DFT results

Calculations on tetragonal Rh2GdSi2 (No. 139) with optB88-vdW yield a longitudinal wave velocity vl of 5.63 km s⁻¹, a transverse sound velocity of 3.22 km s⁻¹ and a Debye temperature of 415 K.
With r²SCAN+rVV10, we obtain for NaLiHSiB3O8 (P21/c) a cohesion energy of 5.98 eV per atom.
With revPBE, we obtain for trirutile Ta2ZnO6 a static k value of 52.9. Measurements on Ta2ZnO6 (Pbcn) find a static permittivity of 38 (ceramic, microwave frequency).
Calculations on perovskite KMgF3 (Pm-3m) with optB86b-vdW yield an atomic volume of 12.9 Å3/atom. As measured, it has a volume of 12.70 Å³/atom (diffraction).
With vdW-DF-cx, we obtain for naquite (FeSi) a spin magnetic moment of Fe of 0.00 Bohr magnetons.
With LAK, we obtain for Cd4As2Br3 (Pa-3) a theoretical bandgap energy of 1.41 eV.
With rVV10, we obtain for GaTi2N MAX phase a single-crystal elastic constant C33 of 273 GPa, a single-crystal elastic constant C44 of 117 GPa and a single-crystal elastic constant C66 of 108 GPa.
Calculations on Na (Im-3m) with DFT-LDA yield a K0 of 9 GPa. Measurements on it find a bulk modulus of 6.8 GPa (experimental value quoted from Kittel's table).